Calculated properties

[PBEsol] TiAl3O6 [#146]: lattice constant a = 4.887 Å, lattice constant c = 13.26 Å, density = 4.083 g/cm³, mean distance to the nearest neighbour = 1.886 Å, shortest distance from O to its first shell of neighbours = 1.862 Å, longest distance from O to its first shell of neighbours = 2.107 Å
[PET-OMAD-S (machine-learned potential)] ordered Ta0.8Nb0.2C [#139], at 2 GPa: volume = 11 Å³/atom
[Stillinger-Weber (force field)] 6H-ZnS [P63mc]: volume = 20 Å³/atom [observed: ZnS (10-layer polytype, P63mc): volume 19.76 Å³/atom (diffraction)]
[LDA] TiTaNb2 [Pmmm], on the lattice of TiTaW2: density of states within about 0.2 eV of the Fermi level = 1.452 states/eV per atom, mean Fermi velocity = 4.507 10⁵ m/s